Calculated properties

PBEsol run on AlGaO3 (space group P2/m, no. 10) (remark: doubtful) finished: hole effective mass mh* harmonically averaged over directions = 2.255 m0
r²SCAN run on FeSi2 (space group Cmce), -3% biaxial strain in the (010) plane finished: hole effective mass mh* harmonically averaged over directions = 0.284 m0, total energy per atom referenced to zero strain = 30.91 meV/atom, mean in-plane stress σ∥ (positive = tensile) = -14.34 GPa; vs experiment: unstrained FeSi2 (Cmce): hole mass = 0.9 m_e (multi-band fit to Udono's measured conductivity)
r²SCAN+D3(BJ) run on CO2 (space group Pa-3, no. 205), under 1.5 GPa (remark: doubtful) finished: hole effective mass mh* harmonically averaged over directions = 3.674 m0
TASK run on H2SSe3V2 (space group R3m, no. 160) finished: hole effective mass mh* harmonically averaged over directions = 1.259 m0